Computed values

[DFT (r2SCAN)] AuCaGaMg (space group Cmc21): states at the Fermi level = 0.39 per eV per atom
[hybrid DFT (HSE06)] Cs2F7InV2 (space group I4/mmm): computed least direct gap = 2.86 eV
[DFT (r2SCAN)] NiRu2Sc4Zn (space group R-3m): reflectance (450 nm) = 42 %, reflectance (550 nm) = 43 %, reflectance (633 nm) = 46 %, reflectance (650 nm) = 48 %
[DFT (r2SCAN)] BiCa2NSn (space group P4/mmm): plasma frequency = 3.81 eV, rms Fermi velocity = 7.98 ×10⁵ m/s, resistivity times mean free path = 27.9 ×10⁻¹⁶ Ω m², lowest plasma frequency = 3.73 eV, highest plasma frequency = 3.97 eV, resistivity times mean free path along best axis = 27.5 ×10⁻¹⁶ Ω m²
[DFT (r2SCAN)] α-manganese selenide: mean electron effective mass = 1.20 electron masses
[r²SCAN+U] double perovskite Ba2MnMoO6 (space group Fm-3m): gap slope with pressure = -50.3 meV/GPa, computed gap slope with log volume = 6.71 eV, computed least direct gap slope with log volume = 6.71 eV, log moment slope with log volume = 0.13, hydrostatic bulk modulus = 133 GPa
[DFT (r2SCAN)] wurtzite silicon carbide: gap slope with pressure = -6.7 meV/GPa, computed gap slope with log volume = 1.52 eV, computed least direct gap slope with log volume = -2.28 eV, hydrostatic bulk modulus = 228 GPa [measured: SiC (3C, F-43m): pressure slope of the gap = -3.4 meV/GPa (reanalysed experimental data, absorption edge); SiC (zinc blende (3C, beta), F-43m): bulk modulus = 225 GPa (quoted earlier experiment)]
[DFT (r2SCAN)] ReBe2 (space group P63/mmc): unscreened plasma energy of free electrons = 5.76 eV, least unscreened plasma energy over polarisations = 5.32 eV, lowest plasmon = 9.05 eV, plasmonic quality −ε1/ε2 at 633 nm = 0.17, sunlight absorbed by an opaque piece = 37 %, daylight through a 10 nm film = 19 %
[r²SCAN+rVV10] C24H14F12N4O8Rh2 (space group P-1): electrons per atom (filled shells, N 2p) = 3.4, band centre from the valence band top (filled shells, N 2p) = -4.23 eV, electrons per atom (filled shells, H 1s) = 0.7, band centre from the valence band top (filled shells, H 1s) = -5.25 eV, electrons per atom (filled shells, F 2p) = 5.2, band centre from the valence band top (filled shells, F 2p) = -6.78 eV
[hybrid DFT (HSE06)] Ni3O6Pt (space group R3): computed least direct gap = 0.27 eV
[r²SCAN shifted to the HSE06 gap] CsGdO2 (space group R-3m): refractive index at 589 nm (across c) = 1.99, refractive index at 589 nm (along c) = 1.93
[DFT (r2SCAN)] BaIn5Sc4 (space group P4/mmm): electrons per atom (filled shells, In 5p) = 2.5, band centre from the Fermi level (filled shells, In 5p) = -2.42 eV
[r²SCAN+rVV10] C15H15N3O5Zn (space group P-1): mean electron effective mass = 31.00 electron masses
[hybrid DFT (HSE06)] H3O3Yb (space group R-3): computed least direct gap = 5.22 eV
[DFT (r2SCAN)] Y3RuGa (space group Fmmm): colour CIELAB (L*) = 77, colour CIELAB (a*) = 0.00, colour CIELAB (b*) = 2, colour CIELAB (C*) = 2
[r²SCAN+rVV10] CuC8H16S4I (space group I4): nearest neighbours (C–H) = 1.09 Å, nearest neighbours (C–S) = 1.81 Å, nearest neighbours (Cu–S) = 2.47 Å, nearest neighbours (Cu–I) = 2.62 Å
[hybrid DFT (HSE06)] AgScW2O8 (space group C2/c): computed least direct gap = 3.51 eV, computed band gap with spin-orbit coupling = 3.29 eV, computed least direct gap with spin-orbit coupling = 3.45 eV
[DFT (r2SCAN)] Heusler ScPd2In (space group Fm-3m): volume = 17.4 Å³ per atom
[r²SCAN shifted to the HSE06 gap] Ba4MnO12Pu3 (space group Fmm2): refractive index at 589 nm (along a) = 2.46, refractive index at 589 nm (along b) = 2.28, refractive index at 589 nm (along c) = 2.31
[DFT (r2SCAN)] AuCuHfZn (space group F-43m): nearest neighbours (Cu–Zn) = 2.75 Å, nearest neighbours (Hf–Au) = 2.75 Å, nearest neighbours (Hf–Cu) = 2.75 Å
[r²SCAN+rVV10] Ce3HfK3S8 (space group R-3m): quadrupole coupling size (Hf) = 201 MHz, highest NQR line (Hf) = 43.0 MHz
[DFT (r2SCAN)] La3Pt5 (space group C2/m): nearest neighbours (Pt–Pt) = 2.63 Å, nearest neighbours (La–Pt) = 3.00 Å
[DFT (r2SCAN)] Al2CaIn2Ir (space group Pmma): reflectance (450 nm) = 61 %, reflectance (550 nm) = 57 %, reflectance (633 nm) = 54 %, reflectance (650 nm) = 53 %
[r²SCAN+rVV10] Bi3Se3S (space group P21/m): mean Bader basin volume (Bi) = 24.9 Å³, mean Bader basin volume (Se) = 32.7 Å³, mean Bader basin volume (S) = 25.5 Å³